compound, symmetry, case, method, result, lab value
cubic Fe₄MoNb, F-43m, -, DFT (r2SCAN), nearest neighbours (Fe–Fe) 2.41 Å; nearest neighbours (Mo–Fe) 2.83 Å; nearest neighbours (Nb–Fe) 2.84 Å, -
tetragonal In₃PtMg₁₂, P4/mmm, -, DFT (r2SCAN), interband ε2 (3 eV) 7.0; interband ε2 (5 eV) 1.6, -
tetragonal Ni₃FeCa₂As₄, P-4m2, -, DFT (r2SCAN), net moment 0.00 μB/atom, -
FeCo2InC, P4/mmm, -, DFT (r2SCAN), "electrons per atom (filled shells, Fe 3d) 6.7; band centre from the Fermi level (filled shells, Fe 3d) -2.73 eV; electrons per atom (filled shells, Co 3d) 7.8; band centre from the Fermi level (filled shells, Co 3d) -2.06 eV; electrons per atom (filled shells, In 5s) 1.2; band centre from the Fermi level (filled shells, In 5s) -7.04 eV", -
rhombohedral Rb₆SiF₁₂, R-3, -, DFT (r2SCAN), magnetisation 0.059 T; spin polarisation at Fermi level -100 %, -
BaMn2Ge2, I4/mmm, -, DFT (r2SCAN), net moment 0.00 μB/atom, -
rhombohedral Sn₂Sr₂BaNa₂, R-3m, -, DFT (r2SCAN), energy above hull 44 meV/atom; cohesive energy 2.58 eV/atom; density 3.85 g/cm³; formation energy with spin-orbit coupling -0.541 eV/atom, -
cubic La₆CBi₂, Fm-3m, -, r2SCAN+rVV10, absorption of a small sphere in water (400 to 700 nm) 14 μm²/μm³; absorption of a small sphere in water (700 to 1350 nm) 9.9 μm²/μm³, -
trigonal PuScSrO₆, P-31c, -, r2SCAN+U, "electrons per atom (filled shells, Sc 3d) 1.2; band centre from the valence band top (filled shells, Sc 3d) -2.25 eV; electrons per atom (filled shells, Pu 6d) 1.6; band centre from the valence band top (filled shells, Pu 6d) -3.26 eV; electrons per atom (filled shells, Pu 5f) 4.7; band centre from the valence band top (filled shells, Pu 5f) -1.81 eV", -
LaScPd2Si2, P-3m1, -, DFT (r2SCAN), field gradient Vzz (La) -4.64 ×10²¹ V/m²; field gradient's asymmetry (La) 0.00; quadrupole coupling size (La) 23.1 MHz; highest NQR line (La) 4.96 MHz; field gradient Vzz (Sc) 2.08 ×10²¹ V/m²; field gradient's asymmetry (Sc) 0.00, -
EuGe(PO4)2, C2/m, -, DFT (r2SCAN), field gradient Vzz (Eu) -17.1 ×10²¹ V/m²; field gradient's asymmetry (Eu) 0.23; quadrupole coupling size (Eu) 373 MHz; highest NQR line (Eu) 111 MHz; field gradient Vzz (Ge) -3.82 ×10²¹ V/m²; field gradient's asymmetry (Ge) 0.30, -
tetragonal TaK₂O₃F, I4mm, -, DFT (r2SCAN), energy of formation -2.92 eV/atom, -
Rb2Mg3CdF12, R-3m, -, DFT (r2SCAN), electron mass (in the ab plane) 9.7 m_e; electron mass (along c) 12 m_e, -
monoclinic AuSbO₄, Cc, -, DFT (r2SCAN), mean Bader charge (Au) 1.33 e; mean Bader charge (Sb) 3.05 e; mean Bader charge (O) -1.10 e, -
hexagonal ordered Mg₂IrSn₀.₅Si₀.₅, P-6m2, 193Ir Mössbauer spectrum, DFT (r2SCAN), mean isomer shift against Ir metal 0.28 mm/s, -
EuCl3·6H2O, P2/c, -, r2SCAN+rVV10, energy of formation -1.33 eV/atom, formation enthalpy = -2789 kJ/mol for EuH12Cl3O6 (at 298 K)